Calculated properties

AM05 gives Ga6PAs5 in C2 (remark: doubtful: it includes the strain energy of another functional's geometry) a ΔEf of -0.3 eV/atom. HSE06 gives Ge2Cd2SeTe3 in P3m1 a calculated Eg of 0.0 eV. PBEsol gives Ru2AgNiAl4 in P4mm a volume of 14 Å³/atom. r2SCAN+D3(BJ) gives C6H12N2S4 in P-1 (remark: doubtful) a mh* (harmonic average over directions) of 2.185 m_0. WC gives Co2PtGa3 in P4/mmm an average DOS within approximately ±0.2 eV of the Fermi level of 0.356 states/eV per atom. B1WC predicts that GaAl7As8 in Pmm2 has a calculated minimum direct band gap of 2.128 eV. PET-OMAD-S (machine-learned potential) gives Ag3Hg in Pm-3m (remark: without LO-TO splitting) a highest optical phonon frequency at Γ of 154 1/cm. PET-MAD-S 1.6 (machine-learned potential) gives HgCd3Se4 in R3m a volume of 29 Å³/atom. AK13 gives YSiTe3 in P-31m a conduction-band effective mass of 0.56 m_0. BEEF-vdW predicts that LiZrCoPb in P4222 (remark: doubtful: it includes the strain energy of another functional's geometry) has a ΔEf of -0.1 eV/atom. PBEsol+SOC predicts that NpFe2Si2 in I4/mmm has a magnetic moment of 0.4 μ_B/atom. PET-OMat-S (machine-learned potential) gives Mn2Ni2PdCu in P4/mmm a ΔE relative to the I4/mmm ordered structure (67% unlike pairs) of -16.79 meV/atom. rev-vdW-DF2 gives GeSiC2 in R3m a ΔEf of 0.3 eV/atom. HSE12 gives GaSCl in Amm2 (-0.75% (001) biaxial strain) a calculated minimum direct band gap of 4.602 eV. SOGGA predicts that Ba2IrCuZn4 in Amm2 has an average DOS within approximately ±0.2 eV of the Fermi level of 0.528 states/eV per atom. r2SCAN predicts that TiRu2Ni in I-4m2 has a volume of 13 Å³/atom. rVV10 predicts that C12H6Se6 in C2/c (remark: doubtful: two programs disagree under rVV10) has a volume of 15 Å³/atom. In the lab, C12H6Se6 (C2/c) shows a volume of 16.01 Å³/atom (295 K, diffraction). r2SCAN predicts that V4MoSi3C8 in P3m1 has a calculated Eg of 0.0 eV. r2SCAN gives Ti2TaNbCo4Al4 in Cm (-1.5% biaxial strain in the (001) plane) a longest center-to-vertex distance in the Ta coordination polyhedron of 2.945 Å and a relative change in the (001) interplanar spacing of 1.624 %. HSE06 gives AlGaN2 in P3m1 (+2.4% uniaxial strain along [11-20], other dimensions held) a mean nearest-neighbor separation of 1.914 Å, a d_min(Ga–first shell) of 1.936 Å and a longest center-to-vertex distance in the Ga coordination polyhedron of 1.966 Å. EAM (force field) gives TaMo15 in Pm-3m a volume of 16 Å³/atom. BEEF-vdW gives Rh3Ir5 in I-4m2 (cell parameters taken from Rh3Pt5) an average DOS within approximately ±0.2 eV of the Fermi level of 1.274 states/eV per atom. r2SCAN gives CoNi3Al4 in Pmmm (-1% (100) biaxial strain) an a of 2.859 Å, a lattice parameter b of 4.015 Å, a c of 8.039 Å, a calculated density of 6.172 g/cc, a mean nearest-neighbor separation of 2.456 Å and a d_min(Al–first shell) of 2.449 Å. HSE06 gives Ta3Cr3C2N4 in P3m1 (remark: doubtful: it includes the strain energy of another functional's geometry) a ΔEf of -0.5 eV/atom. rev-vdW-DF2 gives Te2O3F2 in P-1 (uniaxial [100] strain of +2.4%) an absorption edge at α = 10 μm⁻¹ of 3.529 eV, a R(589 nm) of 16.64 %, a n at 589 nm of 2.378, a 589 nm extinction coefficient of 0.000, a n at 193 nm of 2.103 and a 193 nm extinction coefficient of 1.431. PET-OMat-S (machine-learned potential) predicts that Mg2Zn2S3Te in R3m has a second-order elastic constant C44 of 17.21 GPa, a Poisson's ratio (Voigt–Reuss–Hill average) of 0.319, an aggregate compressional wave velocity VP of 4.781 km s⁻¹, a transverse elastic wave velocity in the polycrystal of 2.463 km s⁻¹ and a θD^el of 284.8 K. SevenNet-l3i5 (machine-learned potential) gives Be2CuScTe4 in I-42m (remark: without LO-TO splitting) a highest optical phonon frequency at Γ of 415 1/cm. MACE-MPA-0 (machine-learned potential) gives VSn2TaO8 in Immm a bulk modulus B of 179 GPa. vdW-DF-cx gives Ru3Ge in P63/mmc (remark: doubtful: it includes the strain energy of another functional's geometry) a ΔEf of 0.1 eV/atom. optPBE-vdW gives Fe2Pt5Zn in I4/mmm (cell parameters taken from Fe2Ni5Zn) a calculated Eg of 0.0 eV. SevenNet-0 (machine-learned potential) gives BaPdAuGa in R3m a ΔEf of -0.7 eV/atom. r2SCAN gives BeZn2Se2Te in P3m1 (+1.5% biaxial strain in the (10-10) plane) a mh* (harmonic average over directions) of 0.332 m_0, a ΔE vs. the undeformed cell of 3.749 meV/atom and an avg. in-plane stress (+ = tension) of 1.790 GPa.